Computed values

formula & space group & case & method & volume per atom [Å3/atom] & experimental value \\
\hline
B1 cadmium monoxide & - & - & LDA & 13 & volume 12.94 Å³/atom (diffraction) \\
CsKRbAu3As2 & R-3m & 2 + 2 superlattice & PBEsol & 29 & - \\
W4Ir2PtAg & No. 25 & - & r2SCAN & 15 & - \\
PdAuSn8 & C222 & 1 + 1 superlattice & r2SCAN & 25 & - \\
YScN2 & No. 123 & 3 + 3 superlattice & PET-OMat-S (machine-learned potential) & 13 & - \\
KGdSe2 & No. 166 & - & SevenNet-0 (machine-learned potential) & 30 & - \\
Ti6NiPt & No. 200 & 1 + 1 superlattice & r2SCAN & 15 & - \\
Li2YAg & F-43m & - & HSE06 & 21 & - \\
SmInSe2 & R-3m & - & PBEsol & 28 & - \\
Ag2CuNi & No. 65 & 1 + 1 superlattice & EAM (force field) & 15 & - \\
Ba2Ir3Pt & No. 166 & - & r2SCAN & 21 & - \\
CoSn2 & I4/mcm & - & r2SCAN & 18 & volume 18.42 Å³/atom (diffraction) \\
LiSeAsS & No. 6 & - & PBEsol & 20 & - \\
Au4Ni & No. 139 & - & PBEsol & 16 & - \\
TiTcNiAl & No. 216 & - & PBEsol & 13 & - \\
TiGeO4 & No. 65 & 1 + 1 superlattice & r2SCAN & 10 & - \\
MgCdScN & No. 10 & 3 + 3 superlattice & r²SCAN+D3(BJ) & 18 & - \\
Ba2HFI2 & P-4m2 & 1 + 1 superlattice & PBEsol & 27 & - \\
wurtzite magnesium monosulfide & - & - & CHGNet 0.3.0 (machine-learned potential) & 23 & MgS (Fm-3m): volume 17.61 Å³/atom (diffraction) \\
AgAlS2 & P3m1 & - & HSE06 & 18 & volume 18.14 Å³/atom (diffraction) \\
YCu3AsP & P3m1 & 1 + 1 superlattice & r2SCAN & 16 & - \\
CaPd2Al & No. 59 & - & PBEsol & 20 & - \\
TiTaRe4 & No. 216 & - & r2SCAN & 16 & - \\
CaMgSn2O6 & No. 38 & 1 + 1 superlattice & HSE06 & 12 & - \\